Q: What does CHGNet 0.3.0 (machine-learned potential) give for BiScO3 [R3c] (at 5 GPa)?
A: The Voigt–Reuss–Hill shear modulus is 30.44 GPa, the Young's modulus (Voigt–Reuss–Hill average) is 84.41 GPa, the C11 is 198.9 GPa, the C12 is 148.7 GPa, the C13 is 93.44 GPa and the C33 is 122.9 GPa.

Q: What does PBE+D3(BJ) give for MoSSe [P3m1]?
A: The atomic volume is 18.5 Å^3/atom.

Task: estimate the PW91 result for β-MnO2 (-1.2% biaxial strain in the (001) plane).
Answer: net spin moment 0.00 μ_B/atom

Q: What does rSCAN give for a 2D form of BiSbSe2Te (+2.25% biaxial strain in its plane)?
A: The ionization potential (IP) is 5.96 eV.

Task: estimate the LDA result for Al8Te4Se3S [P3m1].
Answer: theoretical bandgap 0.88 eV

Q: What does HSE06 give for Li2BiNbO6 [R-3]?
A: The theoretical smallest direct gap is 3.112 eV.

Task: estimate the vdW-DF result for Sr2LaRuO6 [R-3] (-1.5% biaxial strain in the (11-20) plane).
Answer: theoretical bandgap 0.33 eV

Q: What does rev-vdW-DF2 give for L12 Cu3Pt?
A: The ν_VRH is 0.354, the longitudinal sound speed in the polycrystalline material is 4.494 km s⁻¹, the polycrystalline shear wave velocity is 2.133 km s⁻¹ and the θ_D^el is 306.1 K.

In the lab, unstrained NaH (B1, Fm-3m) shows a refractive index of 1.47 (at 589 nm).
Q: What does PBE+D3(BJ) give for NaH [Fm-3m] (+2.4% uniaxial strain along [001])?
A: The lowest zone-center optical phonon frequency (negative if imaginary) is 472.3 cm⁻¹, the direction-averaged optical dielectric constant is 3.138, the long-wavelength refractive index n_∞ averaged over polarisation directions is 1.772 and the Δn (n_e − n_o) is 0.015.

Q: What does revPBE give for In2MnZrTe4 [I-42m]?
A: The largest local magnetic moment (spin contribution) is 3.973 μ_B.

Task: estimate the PBEsol result for Hf3SnO8 [C2/c] (remark: doubtful: it includes the strain energy of another functional's geometry).
Answer: enthalpy of formation -3.14 eV atom⁻¹

As measured, Na2S (Fm-3m) has a formation enthalpy of -365 kJ/mol, or -1.26 eV/atom (298 K, thermochemical tables).
Q: What does MACE-MPA-0+D3(BJ) (machine-learned potential) give for Na2S [P63/mmc]?
A: The enthalpy of formation is -1.12 eV atom⁻¹.

Task: estimate the r2SCAN result for AlInC3N6 [R3c].
Answer: atomic volume 12.3 Å^3/atom

Task: estimate the WC result for cubic perovskite PbTiO3 (started as Pmmm) (remark: doubtful: it includes the strain energy of another functional's geometry).
Answer: ΔE (vs. P4mm phase) 15.33 meV/atom

Q: What does MACE-MPA-0+D3(BJ) (machine-learned potential) give for WMoSe4 [Pmmn] (+1% uniaxial strain along [010], other dimensions held) (remark: without LO-TO splitting)?
A: The highest Γ-point phonon frequency is 321 cm⁻¹.

Task: estimate the vdW-DF-cx result for PtSe [P63/mmc] (remark: doubtful).
Answer: mean Fermi speed 5.602 10⁵ m/s